Calculated properties

Ga6As [#166] was studied in GGA-PBE, where its DOS within ~0.4 eV of E_F equals 0.309 states/eV per atom, its VRH shear modulus G equals 26.81 GPa, its Young's modulus (Voigt–Reuss–Hill average) equals 66.68 GPa, its single-crystal elastic constant C11 equals 79.62 GPa, its single-crystal elastic constant C12 equals 27.07 GPa and its single-crystal elastic constant C13 equals 25.52 GPa.
Within optB88-vdW, ScInTe2H2 [#25] (remark: doubtful: the k-mesh, or the interpolation on it, may be too coarse) is found to have a DOS within ~0.2 eV of E_F of 0.228 states/eV per atom.
Au2PdAg [#216] was studied in r²SCAN, where its lowest q = 0 optical phonon frequency ν_opt (minus sign if imaginary) equals 99.90 1/cm.
Ta2MoIn [Fm-3m] was studied in GGA-PBEsol, where its mean atomic volume equals 17.6 A^3/atom.
Within GGA-PBEsol, ordered Sn0.25Si0.75O2 [#71] is found to have a CBM effective mass of 0.34 m_e.
Within SevenNet-l3i5 (machine-learned potential), Zr2N2O [#139] is found to have a VRH shear modulus G of 31.87 GPa, a Young's modulus (Voigt–Reuss–Hill average) of 88.97 GPa, a ν_VRH of 0.396, an isotropic aggregate V_P of 6.704 km/s, an isotropic aggregate V_S of 2.786 km/s and a Debye temperature from elastic constants of 356.0 K.
ordered In0.5Al0.5Sb [#156] (-1% biaxial strain in the (0001) plane) was studied in WC, where its hole effective mass (harmonic mean over directions) equals 0.095 m_e.
Within rev-vdW-DF2, tetragonal WSi2 (remark: without LO-TO splitting) is found to have a highest phonon wavenumber at q = 0 (without LO–TO splitting) of 442 1/cm. Measurements on WSi2 (I4/mmm) find a highest zone-centre phonon of 450 cm⁻¹ (film, Raman scattering).
A 2D sheet of SnPt4Se10 (+2% biaxial strain in its plane) was studied in GGA-PBEsol, where its nearest-neighbor distance averaged over all atoms equals 2.523 Å, its distance between the outermost atomic planes equals 2.940 Å, its distance from selenium to the closest atom in its first coordination shell equals 2.504 Å and its distance from Se to its farthest first-shell neighbor equals 2.728 Å.
Within PBE0@PBE, YLuAl2O6 [#121] (at 10 GPa) is found to have a calculated E_g (direct) of 6.375 eV.
Within WC, PtInSn [#115] (remark: doubtful: it includes the strain energy of another functional's geometry) is found to have an enthalpy of formation of -0.43 eV/atom.
TaWS2Se2 [#156] was studied in optB88-vdW, where its DOS within ~0.2 eV of E_F equals 0.438 states/eV per atom.
HfSSe [#12] was studied in rev-vdW-DF2, where its hole effective mass (harmonic mean over directions) equals 0.303 m_e.
TiVSi4 [#22] was studied in PET-OMat-S (machine-learned potential) (remark: without LO-TO splitting), where its highest phonon wavenumber at q = 0 (without LO–TO splitting) equals 455 1/cm.
Within GGA-PBEsol, AgSbOS [#156] is found to have a DOS within ~0.4 eV of E_F of 0.269 states/eV per atom.
Within LDA, BaMg14Ga [#38] (+1% biaxial strain in the (010) plane, other dimensions held) is found to have a nearest-neighbor distance averaged over all atoms of 3.039 Å, a distance from magnesium to the closest atom in its first coordination shell of 2.817 Å and a distance from Mg to its farthest first-shell neighbor of 3.473 Å.
Within HSE, HfGeO4 [Cmmm] is found to have a calculated band gap E_g of 3.19 eV.
Zr2PtNi [#38] was studied in PET-OMAD-S (machine-learned potential), where its mean atomic volume equals 17.5 A^3/atom.
Within GGA-PBEsol, anatase TiO2 [I41/amd] (started as C2/c) is found to have an energy relative to anatase of 0.000 meV/atom.
Within PET-OMAD-S (machine-learned potential), ordered Cs0.5K0.5Cl [#166] (at 2 GPa) is found to have a single-crystal elastic constant C44 of 19.22 GPa, a ν_VRH of 0.339, an isotropic aggregate V_P of 3.448 km/s, an isotropic aggregate V_S of 1.704 km/s and a Debye temperature from elastic constants of 179.5 K.
Within RPBE+D3, InGa7Se8 [P3m1] (+1.2% shear strain between [1-100] and [0001]) is found to have a CBM effective mass of 0.13 m_e.
SnBeSe2 [#166] was studied in PBE+SOC, where its DOS within ~0.2 eV of E_F equals 0.187 states/eV per atom and its average band velocity magnitude at E_F equals 5.332 10⁵ m/s.
ZnAl2ZrN4 [#6] was studied in GGA-PBE, where its CBM effective mass equals 0.35 m_e.
Within GFN1-xTB (tight binding), wurtzite AlAs [#186] is found to have a single-crystal elastic constant C44 of 21.99 GPa.